Simulation summary

When unstrained Cu3Pd (Fm-3m) is measured, the band gap is 0 eV (a metal, no gap). At the LDA (VWN) level, L12 Cu<sub>3</sub>Pd ((111)-plane biaxial strain: +2%) shows a calculated energy gap of 0.00 eV. According to optB88-vdW, AuAg7InSn (space group Pm) has a calculated energy gap of 0.00 eV. When AlN (P63mc) is measured, the band gap is 6.1 eV (direct). At the DFT-HSE06 level, wurtzite AlN shows a calculated energy gap of 5.44 eV. According to DFT-PBEsol, BeHgZn₂Te₄ (space group C2) (+1.6% biaxial strain in the (001) plane) has a calculated energy gap of 0.77 eV. According to DFT-PBEsol, PbCaF<sub>4</sub> (space group R-3m) ((0001)-plane biaxial strain: +2%) has a calculated energy gap of 4.54 eV. According to HSE06@PBE, Sb2AsPO10 (space group C2) (+1.5% uniaxial strain along [001], other dimensions held) has a calculated energy gap of 3.65 eV. According to DFT-PBEsol, ordered Hf<sub>0.5</sub>Ti<sub>0.5</sub>Si<sub>0.5</sub>Ge<sub>0.5</sub> (space group Pmm2) (pressurized to 6 GPa) has a calculated energy gap of 0.00 eV. According to HSE06@PBE, GaAlN2 (space group Pmn21) (+0.8% biaxial strain in the (001) plane) has a calculated energy gap of 3.96 eV. According to DFT-PBEsol, a two-dimensional structure of GeSe has a calculated energy gap of 0.83 eV. According to vdW-DF2, ordered Ba<sub>0.5</sub>Ca<sub>0.5</sub>Si<sub>2</sub> (space group C222<sub>1</sub>) ((010)-plane biaxial strain: +0.75%) has a calculated energy gap of 0.00 eV. At the rev-vdW-DF2 level, Hf<sub>3</sub>S<sub>3</sub>Te<sub>2</sub>Se (space group P31m) (uniaxial strain ∥ [11-20]: +2%, transverse dimensions constant) shows a calculated energy gap of 0.00 eV. At the HSE06@PBE level, Au<sub>6</sub>Cs<sub>4</sub>S<sub>5</sub> (space group P31m) shows a calculated energy gap of 3.12 eV. According to DFT-PBE, PtNiGe2 (space group Pmn21) (+1% uniaxial strain along [001]) has a calculated energy gap of 0.00 eV. At the DFT-PBE level, FeSbO<sub>4</sub> (space group F222) ((100)-plane biaxial strain: +0.8%) shows a calculated energy gap of 1.44 eV. Measurements on unstrained HgTe (F-43m) find a band gap of 0.0 eV (300 K). At the PBE+D3 level, HgTe (space group P3221) (+0.75% biaxial strain in the (0001) plane) shows a calculated energy gap of 0.22 eV. According to DFT-PBE, TlMgH<sub>3</sub> (space group Pm-3m) ((110)-plane biaxial strain: +3%) has a calculated energy gap of 0.90 eV. At the r2SCAN+D3(BJ) level, Hg2NBr (space group R3m) (at 8 GPa) shows a calculated energy gap of 0.00 eV. At the DFT-PBE level, WZrSi<sub>4</sub> (space group Amm2) shows a calculated energy gap of 0.00 eV. According to DFT-PBE, ordered Mg<sub>0.5</sub>Zn<sub>2.5</sub>Sb<sub>2</sub> (space group P-42m) (pressurized to 1.5 GPa) has a calculated energy gap of 0.00 eV. According to DFT-PBE, LaNaO<sub>2</sub> (space group R-3m) has a calculated energy gap of 4.25 eV. At the DFT-HSE06 level, SnRbCsBr<sub>6</sub> (space group F-43m) (constrained to the CsRbSnI<sub>6</sub> lattice) shows a calculated energy gap of 2.80 eV. According to PBE0, Al<sub>5</sub>InP<sub>6</sub> (space group P3m1) has a calculated energy gap of 2.45 eV. At the DFT-PBE level, MoNbN<sub>2</sub> (space group P6<sub>3</sub>/mmc) ((0001) biaxial strain, ε<sub>∥</sub> = +3%, ε<sub>⊥</sub> = 0) shows a calculated energy gap of 0.00 eV. According to LDA+U, VTeF<sub>2</sub> (space group P4/mmm) (remark: not the ground state) has a calculated energy gap of 0.00 eV. According to DFT-PBE, Au<sub>4</sub>MgS<sub>6</sub> (space group R-3m) has a calculated energy gap of 0.00 eV. In the lab, unstrained SiC (3C, F-43m) shows a band gap of 2.23 eV. At the PBE+D4 level, 3C-SiC (space group F-43m) (+3.6% shear strain between [001] and [110]) shows a calculated energy gap of 1.37 eV. According to DFT-HSE06, GaIn<sub>2</sub>As<sub>2</sub>P<sub>5</sub> (space group R3m) has a calculated energy gap of 0.00 eV. In the lab, unstrained W0.5Mo0.5S2 (alloy, P63/mmc) shows a band gap of 1.4 eV (photoluminescence at ambient conditions). At the DFT-r2SCAN level, ordered W<sub>0.5</sub>Mo<sub>0.5</sub>S<sub>2</sub> (space group P-6m2) (uniaxial strain ∥ [11-20]: +3%, transverse dimensions constant) shows a calculated energy gap of 0.82 eV. According to HSE06+SOC, WN (space group P63mc) (on the lattice of NbN) has a calculated energy gap of 0.00 eV. At the PBEsol0 level, SiGe3 (space group P3m1) shows a calculated energy gap of 1.57 eV. At the DFT-PBE level, ordered Sc<sub>0.75</sub>Al<sub>0.25</sub>N (space group C2/m) (under +6.75% shear between [100] and [010]) shows a calculated energy gap of 0.28 eV. At the DFT-PBEsol level, In<sub>8</sub>CuAu (space group C222) shows a calculated energy gap of 0.00 eV.